Computed values

According to r²SCAN, 3C-carborundum in F-43m has a volume of 10.4 Å³/atom. Experimentally, SiC (F-43m) has a volume of 10.35 Å³/atom (diffraction).